SrAuZnGa2 [I-4m2] by PET-OMAD-S (machine-learned potential) (remark: without LO-TO splitting) → maximum zone-center phonon frequency (no LO-TO splitting) 199 cm⁻¹
F6InSbV [P3], -1% biaxial strain in the (0001) plane by PBEsol+U+SOC → magnetic moment per atom 0.33 μ_B/atom
ordered Cs0.5Na0.5I [P4/nmm] by MS0 → V/N 48.7 Å³/atom
N3ScW [Pmc21] by r²SCAN → lowest zone-center optical phonon frequency (negative if imaginary) 89.30 cm⁻¹, relative permittivity εr (electronic contribution, averaged over directions) 9.203, directionally averaged long-wavelength refractive index 3.034
CsKPt3Se4 [Fmm2] by rev-vdW-DF2 (remark: doubtful: it relaxed to a cell whose proportions differ from the given one's by over 8%) → V/N 28.2 Å³/atom
Al2AsGaP2 [I-4m2] by PET-OMAD-S (machine-learned potential) (remark: without LO-TO splitting) → maximum zone-center phonon frequency (no LO-TO splitting) 430 cm⁻¹
LiCuInAlTe2S2 [P1] by PBEsol → longitudinal acoustic velocity (polycrystalline average) 4.032 km/s, transverse elastic wave velocity in the polycrystal 2.091 km/s, θD from the mean sound velocity 241.0 K
α-quartz O2Si, +1.5% uniaxial strain along [0001] by HSE06 → theoretical minimum direct band gap 8.065 eV [experiment: unstrained O2Si (P42/mnm): optical gap 8.75 eV (single crystal, 290 K, optical absorption threshold)]
FLaTe [P-6m2] by HSE06 → theoretical band-gap energy 1.40 eV
InPdSrZn2 [Imm2] by PBEsol → N(E) within ~0.2 eV of EF 0.532 states/eV per atom, modulus of rigidity (Hill average) 19.78 GPa, isotropic Young's modulus in the Voigt–Reuss–Hill (VRH) scheme 53.65 GPa, isotropically averaged Drude plasma energy 5.689 eV, direction-averaged ρλ 11.33 10⁻¹⁶ Ω m², polycrystalline Poisson's ratio ν (Hill average) 0.356
Mg2S2SeTe2Zn3 [Cm] by PET-OMat-S (machine-learned potential) → modulus of rigidity (Hill average) 22.07 GPa, isotropic Young's modulus in the Voigt–Reuss–Hill (VRH) scheme 57.44 GPa, maximum zone-centre vibrational frequency of the computational cell 339.2 cm⁻¹, energy relative to the composition-weighted average of Zn5S2SeTe2 and Mg5S2SeTe2 in their Cm forms 21.54 meV per atom, polycrystalline Poisson's ratio ν (Hill average) 0.301, longitudinal acoustic velocity (polycrystalline average) 4.327 km/s
F6TaTl [R-3] by PBEsol → elastic tensor component C33 14.79 GPa, elastic tensor component C44 9.76 GPa, polycrystalline Poisson's ratio ν (Hill average) 0.362, longitudinal acoustic velocity (polycrystalline average) 2.156 km/s, transverse elastic wave velocity in the polycrystal 1.003 km/s, θD from the mean sound velocity 113.5 K
γ′-GaSe [R-3m], -1.5% biaxial strain in the (0001) plane by TASK → theoretical band-gap energy 2.37 eV [experiment: unstrained GaSe (layered): band gap 2.05 eV (300 K, direct)]
ordered Ba0.5Sr0.5Mg2 [Imm2], on the lattice of BaSrAl4 by HISS → N(E) within ~0.2 eV of EF 0.587 states/eV per atom
zinc blende MgSe [F-43m], -1.6% biaxial strain in the (001) plane by r²SCAN → ρ_calc 3.312 g/cc, average nearest-neighbor distance 2.563 Å, d_min(Se–first shell) 2.563 Å, d_max from Se to its first coordination shell 2.563 Å, lattice strain perpendicular to the (001) planes 2.117 % [experiment: unstrained MgSe (rock salt, Fm-3m): density 4.21 g/cm³]
CoMn2Ni3 [P2/m] by optB88-vdW (remark: not the ground state) → magnetic moment per atom 1.28 μ_B/atom